Ca₂PbS₃ (space group P3̄m1) was studied in PET-MAD-S 1.6 (machine-learned potential), where its lowest zone-center optical phonon frequency (negative if imaginary) equals 59.35 cm⁻¹, its Tr(κL)/3 at 300 K equals 2.914 W m-1 K-1, its κph(300 K) perpendicular to the c axis equals 3.334 W m-1 K-1, its lattice thermal conductivity parallel to c (300 K) equals 2.075 W m-1 K-1 and its lattice thermal conductivity (κxx + κyy + κzz)/3 at 300 K with one isotope per element equals 2.936 W m-1 K-1.

SiGe3N4O2 (space group P1) was studied in GGA-PBEsol, where its hole effective mass mh* harmonically averaged over directions equals 1.640 m0, its G_VRH equals 68.84 GPa, its VRH-averaged elastic modulus E equals 171.5 GPa, its maximum zone-centre phonon frequency ω_max of the modelled cell equals 931.2 cm⁻¹, its enthalpy of mixing ΔH_mix from the Cc end members Ge₂N₂O and Si₂N₂O equals -3.975 meV atom⁻¹ and its ν_VRH equals 0.245.

Within LDA, TeSe2 (space group C2/m) (-1.5% biaxial strain in the (100) plane) is found to have a volume of 30.7 Å^3/atom.

Within PET-OMAD-S (machine-learned potential), Ga₂AlP₂N (space group Cm) is found to have a G_VRH of 55.20 GPa, a VRH-averaged elastic modulus E of 140.1 GPa, a ν_VRH of 0.269, a HV (empirical estimate) of 8.336 GPa, an isotropic aggregate VP of 6.596 km s⁻¹ and a vt (polycrystal) of 3.708 km s⁻¹.

B2PAs (space group P-4m2) (at 16 GPa) was studied in r2SCAN+D3(BJ)-ATM, where its volume equals 11.5 Å^3/atom.

Within rSCAN, Ru₂NiAl₃ (space group P3̄m1) (+3% biaxial strain in the (0001) plane) is found to have a D(E) averaged from about 0.2 eV below to about 0.2 eV above EF of 0.231 states/eV per atom.

Within HSE06+D3(BJ), ZrTaS₄ (space group Cm) is found to have a volume of 19.6 Å^3/atom.

Within HSE, YCoZnAl₂ (space group I4mm) is found to have a D(E) averaged from about 0.2 eV below to about 0.2 eV above EF of 0.609 states/eV per atom.

Within WC, zircon-type hafnium silicate (+2% biaxial strain in the (100) plane, other dimensions held) is found to have a calculated bandgap of 5.11 eV. Measurements on unstrained HfSiO4 (amorphous) find a band gap of 6.0 eV.

Within PET-OMAD-S (machine-learned potential), Ta₂WCN₂ (space group Pm) is found to have a bulk modulus B of 309 GPa.

MgLi₂SiSe₄ (space group Pmn2₁) was studied in HSE, where its calculated min. direct gap equals 3.490 eV, its G_VRH equals 15.58 GPa, its VRH-averaged elastic modulus E equals 40.86 GPa, its ν_VRH equals 0.312, its isotropic aggregate VP equals 4.118 km s⁻¹ and its vt (polycrystal) equals 2.154 km s⁻¹.

ordered Mg₀.₅Zn₀.₅Te (space group P3m1) was studied in PET-OMAD-S+D3(BJ) (machine-learned potential), where its volume equals 29.4 Å^3/atom.

Ir₅Cd (space group P4/mmm) was studied in PET-OMat-S (machine-learned potential), where its bulk modulus B equals 250 GPa.

PbZn₃SSe₃ (space group Pmm2) was studied in HSE, where its calculated bandgap equals 1.42 eV.

InAlAsBi (space group Pmmn) was studied in HSE (remark: doubtful: the cells may differ in a second way, such as a distortion that only some of them made, so their differences needn't come from the stated change), where its D(E) averaged from about 0.2 eV below to about 0.2 eV above EF equals 0.267 states/eV per atom.

Within GGA-PBEsol, MoNiAl₂ (space group Fm3̄m) (+2% biaxial strain in the (001) plane) (remark: doubtful) is found to have a ΔE vs. the undeformed cell of 7.064 meV atom⁻¹.

Within PET-OMAD-S+D3(BJ) (machine-learned potential), ordered W₀.₇₅Mo₀.₂₅STe (space group P3m1) (-3% biaxial strain in the (0001) plane, other dimensions held) is found to have a lowest zone-center optical phonon frequency (negative if imaginary) of 23.67 cm⁻¹.

Within r²SCAN, Lu2AsTe (space group R-3m) is found to have a ΔEf of -1.58 eV/atom.

KLaSe₂ (space group P6₃/mmc) was studied in r2SCAN+D3(BJ)-ATM, where its hole effective mass mh* harmonically averaged over directions equals 1.164 m0.

PbCaF₄ (space group P4/mmm) was studied in GGA-PBEsol, where its ε(0) equals 15.0.

TiAl₇ (space group P2/m) was studied in GGA-PBEsol (remark: without LO-TO splitting), where its highest Γ-point phonon frequency equals 346 cm⁻¹.

Within HSE, chalcopyrite silver indium selenide (remark: without LO-TO splitting) is found to have a highest Γ-point phonon frequency of 209 cm⁻¹. Measurements on it find a highest zone-centre phonon of 219 cm⁻¹ (single crystal, polarised far-infrared reflectivity at room temperature).

Zr₃STe₅ (space group P3m1) was studied in vdW-DF, where its ΔEf equals -1.08 eV/atom.

Within HISS, Lu₂AgC (space group R3̄m) is found to have a calculated bandgap of 0.00 eV.